Crystal, Space group, Functional, Result, experiment
HfTiRu2, P4/mmm, r²SCAN, density 11.37 g/cm³; energy above competing phases 30 meV/atom; cohesive energy 6.73 eV/atom; states at Fermi level 0.19 per eV per atom, -
Nb5N6, P63/mcm, r²SCAN, volume 11 Å³ per atom, volume = 11.02 Å³/atom (diffraction)
Ru₂SrO₆, P3̄1m, r²SCAN, magnetic moment 0.0 μB per atom, -
(112̄0)-oriented wurtzite aluminum nitride surface, -, r²SCAN+rVV10, surface energy 2.7 J/m², -